First-principles data

When trigonal Cd<sub>4</sub>S<sub>2</sub>SeTe (P3m1) is calculated with Stillinger-Weber (force field), the isotropic shear modulus μ (Hill approximation) is 30.44 GPa, the Young's modulus E in the Hill approximation is 76.65 GPa, the elastic stiffness coefficient c<sub>11</sub> is 92.94 GPa, the elastic stiffness coefficient c<sub>12</sub> is 33.25 GPa, the elastic stiffness coefficient c<sub>13</sub> is 30.70 GPa and the elastic stiffness coefficient c<sub>33</sub> is 102.7 GPa. We ran PET-OMat-S (machine-learned potential) on 2H-silicon carbide and found that its isotropic shear modulus μ (Hill approximation) is 187.2 GPa, its Young's modulus E in the Hill approximation is 432.6 GPa, its elastic stiffness coefficient c<sub>11</sub> is 489.9 GPa, its elastic stiffness coefficient c<sub>12</sub> is 101.3 GPa, its elastic stiffness coefficient c<sub>13</sub> is 39.83 GPa and its elastic stiffness coefficient c<sub>33</sub> is 541.1 GPa. In the lab, SiC (phase not stated) shows a shear modulus of 200 GPa (ceramic). In the lab, SiC (α (6H), P63mc) shows a Young's modulus of 450 GPa. When RuCo2PtSi8 (P4/mmm) is calculated with MACE-MPA-0 (machine-learned potential), the isotropic shear modulus μ (Hill approximation) is 34.66 GPa, the Young's modulus E in the Hill approximation is 97.19 GPa, the elastic stiffness coefficient c<sub>11</sub> is 217.1 GPa, the elastic stiffness coefficient c<sub>12</sub> is 119.9 GPa, the elastic stiffness coefficient c<sub>13</sub> is 153.9 GPa and the elastic stiffness coefficient c<sub>33</sub> is 199.2 GPa. When Fe6ZnGe (P2/m) is calculated with MACE-MPA-0 (machine-learned potential), the isotropic shear modulus μ (Hill approximation) is 46.44 GPa, the Young's modulus E in the Hill approximation is 126.1 GPa, the Poisson's ratio (Voigt–Reuss–Hill average) is 0.358, the longitudinal sound velocity v<sub>l</sub> (polycrystalline) is 5.163 km s⁻¹, the isotropic aggregate V<sub>S</sub> is 2.429 km s⁻¹ and the Θ<sub>D</sub> (elastic) is 350.9 K. When Cu2InGaO4 (P2/m) is calculated with r2SCAN+D4, the isotropic shear modulus μ (Hill approximation) is 49.35 GPa, the Young's modulus E in the Hill approximation is 134.0 GPa, the Poisson's ratio (Voigt–Reuss–Hill average) is 0.358, the longitudinal sound velocity v<sub>l</sub> (polycrystalline) is 5.906 km s⁻¹ and the isotropic aggregate V<sub>S</sub> is 2.781 km s⁻¹. When rhombohedral Ti-Mo-Co compound Ti<sub>2</sub>Mo<sub>4</sub>Co<sub>7</sub> (R3m) is calculated with MACE-MPA-0 (machine-learned potential), the isotropic shear modulus μ (Hill approximation) is 78.81 GPa, the Young's modulus E in the Hill approximation is 209.2 GPa, the elastic stiffness coefficient c<sub>11</sub> is 313.7 GPa, the elastic stiffness coefficient c<sub>12</sub> is 152.1 GPa, the elastic stiffness coefficient c<sub>13</sub> is 136.8 GPa and the elastic stiffness coefficient c<sub>33</sub> is 337.3 GPa. When orthorhombic tin monosulfide (Pnma) (keeping the SnSe lattice) is calculated with rVV10, the isotropic shear modulus μ (Hill approximation) is 10.69 GPa, the Young's modulus E in the Hill approximation is 25.52 GPa and the Poisson's ratio (Voigt–Reuss–Hill average) is 0.194. Experimentally, unstrained SnS (Pnma) has a shear modulus of 14.5 GPa (ultrasonic pulse echo), a Young's modulus of 39.6 GPa (ultrasonic pulse echo) and a Poisson's ratio of 0.251 (polycrystal, 97% dense, ultrasonic longitudinal and transverse speeds). When tetragonal Ru-Mn-Al compound RuMnAl<sub>2</sub> (P4/mmm) is calculated with SevenNet-0 (machine-learned potential), the isotropic shear modulus μ (Hill approximation) is 57.21 GPa, the Young's modulus E in the Hill approximation is 145.2 GPa, the elastic stiffness coefficient c<sub>11</sub> is 139.3 GPa, the elastic stiffness coefficient c<sub>12</sub> is 78.87 GPa, the elastic stiffness coefficient c<sub>13</sub> is 92.34 GPa and the elastic stiffness coefficient c<sub>33</sub> is 138.1 GPa. When Cs3RbF4 (Cmmm) is calculated with PET-MAD-S 1.6 (machine-learned potential), the isotropic shear modulus μ (Hill approximation) is 12.61 GPa and the Young's modulus E in the Hill approximation is 32.44 GPa. When Li3NbS4 (P-43m) is calculated with GGA-PBEsol, the isotropic shear modulus μ (Hill approximation) is 6.49 GPa, the Young's modulus E in the Hill approximation is 16.35 GPa, the elastic stiffness coefficient c<sub>11</sub> is 31.30 GPa, the elastic stiffness coefficient c<sub>12</sub> is 1.42 GPa and the elastic stiffness coefficient c<sub>44</sub> is 3.42 GPa. We ran PET-OMAD-S (machine-learned potential) on PtSi (Pm-3m) and found that its isotropic shear modulus μ (Hill approximation) is 15.83 GPa, its Young's modulus E in the Hill approximation is 46.20 GPa, its relative total energy (Pnma phase taken as zero) is 435.9 meV atom⁻¹, its Poisson's ratio (Voigt–Reuss–Hill average) is 0.460, its longitudinal sound velocity v<sub>l</sub> (polycrystalline) is 4.026 km s⁻¹ and its isotropic aggregate V<sub>S</sub> is 1.102 km s⁻¹. When rock salt barium selenide (Fm-3m) (under 0.5 GPa pressure) is calculated with r2SCAN meta-GGA, the isotropic shear modulus μ (Hill approximation) is 23.76 GPa, the Young's modulus E in the Hill approximation is 59.76 GPa, the elastic stiffness coefficient c<sub>11</sub> is 95.01 GPa, the elastic stiffness coefficient c<sub>12</sub> is 14.11 GPa and the elastic stiffness coefficient c<sub>44</sub> is 16.39 GPa.